Calculated properties

HSE06 predicts that BaReO$_{3}$N (P4$_{1}$) has a calculated band gap of 4.71 eV.
r2SCAN gives Na2TiF6 (Fddd) a formation energy of -3.43 eV/atom.
PBEsol gives TiWP (Pnma) a density of 10.19 g/cm³ and a states at Fermi level of 0.71 per eV per atom.
r2SCAN gives SrZnBiSb (Pnma) a magnetic moment of 0.00 μB/atom.
Measurements on BeF2 (amorphous, glass) find a density of 1.99 g/cm³. Measurements on BeF2 (phase not stated) find a cohesive energy of 5.187 eV per atom. r2SCAN predicts that BeF2 (I4132) has a density of 1.11 g/cm³, an energy above competing phases of 104 meV/atom and a cohesive energy of 5.25 eV/atom.
r2SCAN gives Cr$_{2}$H$_{2}$F$_{3}$ (C2/c) a magnetic moment of 0.00 μB/atom.
r2SCAN gives Cs$_{2}$CaThO$_{4}$ (P2/m) a calculated band gap of 2.68 eV.
PBE predicts that K$_{3}$MnS$_{4}$ (Fmm2) has a calculated band gap of 0.91 eV.
When RbTaO3 (C2/m) is measured, the volume is 16.53 Å³/atom (diffraction). r2SCAN gives RbTaO3 (Pm-3m) a volume of 13.1 Å³/atom.
In the lab, Cs2NaLuCl6 (ideal cryolite (elpasolite), cubic, Fm-3m) shows a formation enthalpy of -2390 kJ/mol (single crystal, 298 K, solution calorimetry with thermochemical cycle). PBE gives Cs$_{2}$NaLuCl$_{6}$ (P$\bar{3}$m1) a formation energy of -2.15 eV/atom.
HSE06 gives Li$_{4}$MnO$_{4}$F (I$\bar{4}$) a magnetic moment of 0.20 μB/atom.
r2SCAN+rVV10 predicts that Bi2TeSe2 (R3m) has a magnetic moment of 0.00 μB/atom.
r2SCAN+U gives SrMn(PO$_{4}$)$_{2}$ (C2/m) a formation energy of -2.62 eV/atom.
r2SCAN gives Fe2ZnGaAl4 (Pnnm) a density of 4.78 g/cm³, an energy above competing phases of 54 meV/atom, a cohesive energy of 3.64 eV/atom and a states at Fermi level of 0.10 per eV per atom.
HSEsol predicts that Rb$_{2}$WCl$_{6}$ (I4/mmm) has a largest atomic moment of 1.16 μB, a magnetisation of 0.00 T and a lead of parallel spins over the best other order of -8 meV per magnetic atom.
r2SCAN gives RbMnCoAs2 (P4/mmm) a formation energy of -0.46 eV/atom.
Experiment gives FePO4 (Pnma) an ordered moment of 4.15 μB (for Fe, at 2 K, by neutron diffraction, on a powder). r2SCAN+U predicts that CrVO4-type FePO$_{4}$ has a largest atomic moment of 3.99 μB, a magnetisation of 0.00 T and a lead of parallel spins over the best other order of -23 meV per magnetic atom.
r2SCAN gives Ca$_{2}$ZnGe (P2$_{1}$/m) a magnetic moment of 0.00 μB/atom.
r2SCAN+D4 predicts that Lu2I2Br (C2/m) (remark: the crystal is unstable) has an energy to give off solid I of 1.90 eV per I atom.
r2SCAN gives CuV$_{2}$O$_{4}$ (C2/m) a volume of 10.6 Å³/atom.
PBE0 gives K$_{2}$LiInF$_{6}$ (P$\bar{3}$m1) a magnetic moment of 0.00 μB/atom.
r2SCAN+U gives Co$_{3}$Al$_{3}$Cr$_{2}$O$_{12}$ (R3) a density of 5.21 g/cm³ and an energy above competing phases of 51 meV/atom.
r2SCAN+rVV10 predicts that TlCrCl$_{3}$ (Imma) has a volume of 23.6 Å³/atom.
r2SCAN predicts that Au$_{2}$MnAl (P4/mmm) has a density of 12.26 g/cm³, an energy above competing phases of 9 meV/atom, a cohesive energy of 3.79 eV/atom and a states at Fermi level of 0.28 per eV per atom.